At the r²SCAN+rVV10 level, Hg5Ga2Se8 (space group I-4m2, tetragonal) shows a magnetic moment per atom of 0.00 Bohr magnetons per atom. At the r²SCAN level, a (102)-oriented surface of Fe2Pt3Al (space group P4/mmm, tetragonal) shows a surface formation energy of 1.87 J m⁻². At the an estimate of Ce³⁺'s light (r²SCAN+U ΔSCF and a learned potential's force constants, scaled to measurement) level, rock salt calcium monosulfide shows an estimated E_em (Ce³⁺, 5d→4f) of 2.36 eV. According to r²SCAN+rVV10, YZnSn2 (space group P4/nmm) has a V/N of 22.9 Å3/atom. At the r²SCAN level, KAsO3 (potassium metaarsenate) (space group P212121, orthorhombic) shows a heat of formation of -1.66 eV per atom. At the r²SCAN+rVV10 level, In2AlP3 (space group I-4m2, tetragonal) shows a calculated energy gap of 1.80 eV. According to HSE, La2C2Se (space group C2/c, monoclinic) has a magnetic moment per atom of 0.00 Bohr magnetons per atom. At the r²SCAN level, Y4Hf4N7F (space group R3m, rhombohedral) (NM calculation) shows a ρ of 9.44 g/cm³, a crystal binding energy relative to isolated atoms of 6.73 eV per atom and a N(E_F) of 0.202 per eV per atom. At the r²SCAN level, the neutral oxygen vacancy (VO) in Na3Sr2TaO6 (space group Fddd, orthorhombic) shows a change in net spin moment caused by a single vacancy of 0.00 Bohr magnetons. According to r²SCAN, BaAg2O2 (space group I41/amd, tetragonal) has a ρ of 6.88 g/cm³, a decomposition energy ΔE_d (compound minus competing phases) of 16 meV/atom and a crystal binding energy relative to isolated atoms of 3.96 eV per atom. According to r²SCAN+D4, AgHgBr3 (space group C2/m) has a compression modulus of 16 GPa. According to r²SCAN, a (010)-oriented surface of TiMoB (space group Cmcm, orthorhombic) (slab: large) has a DFT-r2SCAN adsorption energy of atomic oxygen of -2.27 eV. According to RPBE, NbW4 (space group R-3m, rhombohedral) (remark: −1.90 eV on another face) has an energy of adsorption of CO (GGA-RPBE) of -1.68 eV. At the the study of a molecule's splitting in DFT (r²SCAN, on a path from the gas that only a learned potential relaxed) level, a (31-1)-oriented surface of Sc2Ti2N3 (space group C2/m, monoclinic) (remark: on (31−1)) shows a r²SCAN barrier height E_b for dissociative chemisorption of gaseous H2O of 0.00 eV. According to r²SCAN, antiperovskite Mg3AsN (space group Pm-3m, cubic) (remark: without LO-TO splitting) has an ω_max(Γ) of 559 cm^-1. According to QSGW with the vertex, Ag2ZnSnTe3S (space group Cm, monoclinic) has a bandgap E_g (QSGW + vertex) of 0.71 eV and an E_g^dir (QSGW + vertex) of 0.71 eV. At the r²SCANh level, MgHg8Zn7O16 (space group C2/m) shows a V/N of 13.4 Å3/atom. According to r²SCAN, a (100)-oriented surface of BaPtSn3 (space group I4mm, tetragonal) has a surface formation energy of 0.62 J m⁻². According to r²SCAN, YZr5N6 (space group C2/m, monoclinic) has a ρ of 7.02 g/cm³, a decomposition energy ΔE_d (compound minus competing phases) of 22 meV/atom, a crystal binding energy relative to isolated atoms of 7.04 eV per atom and a N(E_F) of 0.31 per eV per atom. At the HSE level, wolframite-type ferrous tungstate shows a calculated direct band gap of 2.01 eV and a calculated E_g^SOC of 1.99 eV. According to r²SCAN+rVV10, Y4IrSe3 (space group Cmmm, orthorhombic) has a V/N of 24.3 Å3/atom. At the band alignment (HSE06, as a correction to r²SCAN+rVV10) level, the (10-1) surface of PbTi2O6 (space group C2/m) (remark: about 0.3 eV less on a face of like energy) shows a HSE06 minimum band offset relative to rutile TiO2 of -0.98 eV and an electron barrier height Φ_e from rutile-phase TiO2 at the lowest-energy face calculated with HSE06 of -0.98 eV. At the r²SCAN level, BaGe6 (space group Cmcm, orthorhombic) shows a magnetic moment per atom of 0.00 Bohr magnetons per atom. At the r²SCAN level, a (111)-oriented surface of antiperovskite Fe3RhN shows a WF of 5.18 eV. At the r²SCAN+rVV10 with independent particles and HSE06's gap, at long wavelengths level, KGd(CO3)2 (space group C2/c, monoclinic) (gap: HSE06, wavelength: 589, thickness: 500) shows a static refractive index in the independent-particle approximation of 1.65 and a static birefringence Δn (IPA) of 0.123. At the r²SCAN+U level, MnTaO4 (space group P-1, triclinic) shows a calculated direct band gap of 1.36 eV. According to r²SCAN, GdB3O6 (gadolinium metaborate) (space group C2/c, monoclinic) has a ρ of 4.84 g/cm³, a decomposition energy ΔE_d (compound minus competing phases) of 2 meV/atom and a crystal binding energy relative to isolated atoms of 6.91 eV per atom. At the the study of doping limits (r²SCAN, against HSE06's band edges) level, Rb2In4O7 (space group P-31m, trigonal) shows a depth of the n-type pinning level below the bottom of the conduction band of -0.24 eV and a p-type pinning level E_pin − E_VBM of 1.04 eV. According to r²SCAN, a (110)-oriented surface of Na2Te2O5 (sodium ditellurite) (space group C2/c, monoclinic) (remark: perhaps lowered by a distortion) has a surface formation energy of 0.28 J m⁻². At the r²SCAN level, Co6GeSi (space group P4/mmm, tetragonal) shows a heat of formation of -0.13 eV per atom. At the r²SCAN, for its lowest face level, TiNbCu (space group P4/nmm, tetragonal) shows an E_surf of 2.01 J m⁻² and a work function of 4.51 eV. According to the study of a defect (r²SCAN, along one configuration coordinate), an antimony-for-silicon substitution (SbSi) in monoclinic Cu2SiS3 has a defect luminescence FWHM at 300 K of 0.30 eV and a Huang–Rhys parameter S of the defect center of 7.8.